[r2SCAN] TaFeIr2 [I-4m2] (remark: not the ground state): density of states within about 0.2 eV of the Fermi level = 0.591 states/eV per atom, mean Fermi velocity = 3.306 10⁵ m/s, spin polarisation near the Fermi level = -26.02 %, largest spin moment on one atom = 3.028 μB
[r2SCAN] ordered Sc0.25Al0.75N [P3m1], -3% biaxial strain in the (0001) plane, other dimensions held: theoretical band gap = 3.29 eV
[r2SCAN] CsK2AsO4 [I-42m] (remark: without LO-TO splitting): highest zone-center phonon frequency = 789 cm-1
[optB88-vdW] AsSeCl [C2/m], at 4 GPa: theoretical band gap = 0.90 eV
[PBEsol] Ta [Pm-3n]: volume = 18.1 Å³/atom; vs measured: Ta (P-421m): volume = 18.34 Å³/atom (diffraction)
[r2SCAN] MgGa2Te2Se2 [C2]: mean electronic relative permittivity = 6.757, long-wavelength refractive index (mean over directions) = 2.599
[AM05] BiSbO4 [I4_1/a]: hole mass (harmonic mean over directions) = 1.518 m_e
[PET-OMAD-S+D3(BJ) (machine-learned potential)] Ga5AlP6 [P3m1]: volume = 19.6 Å³/atom
[PBEsol] Cu3Zn2Al [Cmmm] (remark: without LO-TO splitting): highest zone-center phonon frequency = 305 cm-1
[PBEsol] zinc-blende BeS [F-43m], -1% biaxial strain in the (111) plane: volume = 14.0 Å³/atom
[HSE06] Cs3TlF4 [R3m]: lowest optical phonon at the zone centre (negative if imaginary) = 37.26 cm⁻¹
[rev-vdW-DF2] La2Rh4CuNiB2 [I4/mmm]: density of states within about 0.2 eV of the Fermi level = 0.486 states/eV per atom
[rev-vdW-DF2] beta-MoB [Cmcm]: volume = 10.3 Å³/atom; vs measured: MoB (I41/amd): volume = 10.23 Å³/atom (diffraction)
[PBEsol] Cd6Zn2SSe7 [P3m1], +3% biaxial strain in the (0001) plane: volume = 27.1 Å³/atom
[PBEsol] Li6H5F [C2/m]: transverse speed of sound in a polycrystal = 6.241 km/s, elastic Debye temperature = 1019 K
[PBEsol] BaPt4Zn [F-43m]: lowest optical phonon at the zone centre (negative if imaginary) = 18.58 cm⁻¹